First-principles data

At the r2SCAN level, Sr₂Zn₂InGa₅ [C2, #5] shows an a-axis lattice constant of 6.232 Å, a lattice parameter b of 11.04 Å, a c of 6.217 Å, a density of 5.972 g/cc, an average nearest-neighbour interatomic distance of 2.718 Å and an interaxial angle β in the conventional cell of 90.13 deg.
According to SevenNet-0+D3(BJ) (machine-learned potential), PSF₃ [Pmn2₁, #31] (under 4 GPa) has an atomic volume of 13.9 Å^3/atom.
According to PET-OMat-S (machine-learned potential), MgCdIn₄Se₈ [R3m, #160] has a formation energy from the elements of -0.60 eV/atom.
According to PBEsol, MgHg₂Zn₃S₆ [Cm, #8] has an atomic volume of 21.6 Å^3/atom.
According to PBEsol, MgHg₂Hf₃Ti₃Ag₃ [Cmm2, #35] (uniaxial [010] strain of +1%, laterally clamped) has a calculated band gap of 0.00 eV.
According to HSE06+D3, Y2CBrCl [Cm] (Cm order) has an energy relative to the P1 ordering of -0.018 meV atom⁻¹.
According to PBEsol, TaTi5C2 [Pm] has a calculated band gap of 0.00 eV.
At the HSEsol level, PtPdCuGa [P4mm, #99] shows an atomic volume of 13.6 Å^3/atom.
At the r²SCAN+D3(BJ) level, AsO [Cmc2₁, #36] (under 4.5 GPa) shows a density of states within about 0.4 eV of the Fermi energy of 0.217 states/eV per atom.
According to r2SCAN, Fe₅Co₃ [I4/mmm, #139] has a density of states within about 0.2 eV of the Fermi energy of 0.278 states/eV per atom, a spin polarisation in the vicinity of the Fermi level of -4.62 %, a shear modulus (VRH average) of 120.3 GPa, a VRH Young's modulus of 301.9 GPa, a C11 of 388.6 GPa and a C12 of 84.67 GPa.
According to r2SCAN, Sr₃Cu₂Zn₂As₄ [P3̄m1, #164] (+2.4% (0001) biaxial strain, out-of-plane dimension fixed) has a density of states within about 0.4 eV of the Fermi energy of 0.031 states/eV per atom, an elastic strain energy of 12.69 meV atom⁻¹ and an average in-plane stress (tensile positive) of 3.641 GPa.
At the PET-OMAD-S+D3(BJ) (machine-learned potential) level, CaAs₄ [P2₁/c, #14] shows a formation energy from the elements of -0.34 eV/atom.
At the PBEsol level, CsRbBrI [P4/mmm, #123] (ε_[100] = -1%, uniaxial) shows an elastic strain energy of 0.169 meV atom⁻¹ and a uniaxial normal stress (compression negative) of -0.086 GPa.
At the PBEsol level, Fe2YO [Imma] (remark: doubtful) shows a lattice parameter b of 6.936 Å.
At the r2SCAN level, ZrSiO4 [R-3m] shows an atomic volume of 9.4 Å^3/atom. In experiments on ZrSiO4 (I41/amd), the volume is 10.94 Å³/atom (diffraction).
At the PBEsol level, Co₂Ni₂GeSi [P4/mmm, #123] shows an atomic volume of 12.4 Å^3/atom.